Simulation summary

At the r2SCAN meta-GGA level, orthorhombic Sr₃Ga₂SnGe (Imm2, No. 44) shows a calculated band gap of 0.00 eV. According to GW (G0W0 from PBEsol), half-Heusler YNiBi (F-43m) has a calculated band gap of 0.65 eV. At the HSE06 hybrid DFT level, orthorhombic MgZn₂O₃ (Imm2, No. 44) shows a calculated band gap of 3.05 eV. In experiments on MgZn2O3 (alloy, P63mc), the band gap is 3.99 eV (film, optical transmission). According to r2SCAN meta-GGA, tetragonal Ba₂BeN₂ (I4/mmm, No. 139) (+1.5% uniaxial strain along [100], other dimensions held) has a calculated band gap of 1.15 eV. According to HSEsol, rhombohedral Al₅AsSb₄ (R3m, No. 160) (at 6 GPa) has a calculated band gap of 1.30 eV. According to HSE06 hybrid DFT, antiperovskite Ca3NBi (Pm-3m) has a calculated band gap of 1.06 eV. At the r2SCAN meta-GGA level, tetragonal LiCuIn₂Se₄ (I4̄2m, No. 121) shows a calculated band gap of 0.63 eV. As measured, LiCuIn2Se4 (alloy, I-42d) has a band gap of 1.5 eV. According to DFT-LDA, rhombohedral ZnSiN₂ (R3̄m, No. 166) has a calculated band gap of 2.16 eV. At the HISS level, triclinic LaAsS₂ (P1, No. 1) (on the lattice of ScAsS2) shows a calculated band gap of 0.30 eV. According to HSE06 hybrid DFT, monoclinic Mo₃WO₁₂ (Cm, No. 8) (-1.2% biaxial strain in the (001) plane) has a calculated band gap of 2.10 eV. According to DD-r2SCANH, orthorhombic Ag₂BrCl (Cmmm, No. 65) has a calculated band gap of 3.59 eV. According to DFT-LDA, Ga2AlAsSb2 (P3m1) (+0.75% uniaxial strain along [0001]) has a calculated band gap of 0.00 eV. According to r2SCAN meta-GGA, rhombohedral RbK₂ScCl₆ (R3̄, No. 148) has a calculated band gap of 4.65 eV. According to vdW-DF-cx, hexagonal MnAu₅ (P6̄2m, No. 189) (+6.75% shear strain between [0001] and [1-100]) has a calculated band gap of 0.00 eV. According to HISS, trigonal GeSb₄Te₇ (+0.8% uniaxial strain along [1-100]) has a calculated band gap of 0.59 eV. Experimentally, GeSb4Te7 (amorphous) has an optical gap of 0.5 eV (film, optical transmission). At the DFT (PBEsol) level, rutile-type SiO₂ shows a calculated band gap of 5.35 eV. In experiments on it, the optical gap is 8.75 eV (single crystal, 290 K, optical absorption threshold). According to HSE06 hybrid DFT, cubic TaMoW₂ (Fm3̄m, No. 225) (on the lattice of TaNbW2) has a calculated band gap of 0.00 eV. According to DFT (PBEsol), Sr3Ga3Ge2SbO14 (P321) has a calculated band gap of 3.18 eV. According to GW (G0W0 from HSE06), monoclinic AgZnAlS₃ (Cm, No. 8) has a calculated band gap of 2.93 eV. According to DD-r2SCANH, orthorhombic SiTe₂ (Ibam, No. 72) has a calculated band gap of 1.07 eV. At the DFT-LDA level, NbAs (I41md) (+2% biaxial strain in the (110) plane) shows a calculated band gap of 0.00 eV. As measured, unstrained NbAs (I41md) has a band gap of 0 eV (a metal, no gap). According to PBE0, triclinic NiSe₆Br₂ (P1̄, No. 2) has a calculated band gap of 2.50 eV. According to SCAN+rVV10, Sn5Se4Te (Immm) has a calculated band gap of 0.00 eV. Experimentally, SnSe0.8Te0.2 (alloy, Pnma) has an optical gap of 0.6 eV (298 K, Te content approximately 20%, near solubility limit). At the HSE06+D3(BJ) level, monoclinic Zr₃SeS₂H₃Cl₃ (Cm, No. 8) shows a calculated band gap of 2.86 eV. At the AM05+SOC level, cubic HfCu₃ (Pm3̄m, No. 221) (on the lattice of VCu3) shows a calculated band gap of 0.00 eV. According to r2SCAN meta-GGA, cubic KRbNaBiF₆ (F4̄3m, No. 216) (on the lattice of KRbNaInF6) has a calculated band gap of 5.55 eV. At the HSE12 level, orthorhombic LaYCo (Immm, No. 71) shows a calculated band gap of 0.00 eV. According to r2SCAN meta-GGA, Nb4CuGaC2 (P-6m2) has a calculated band gap of 0.00 eV. According to HSE06 hybrid DFT, rhombohedral Pd (R3̄m, No. 166) has a calculated band gap of 0.00 eV. As measured, Pd (Fm-3m) has a band gap of 0 eV (a metal, no gap). According to HSE06 hybrid DFT, monoclinic BeMgCd₂Te₃Se (Cm, No. 8) has a calculated band gap of 2.12 eV. According to DD-RSH-CAM, Zr2TaNbO8F2 (P2) (+2.25% biaxial strain in the (001) plane, other dimensions held) has a calculated band gap of 6.26 eV. At the HISS level, Ti3Rh (Pm-3n) (on the lattice of Ti3Au) shows a calculated band gap of 0.00 eV.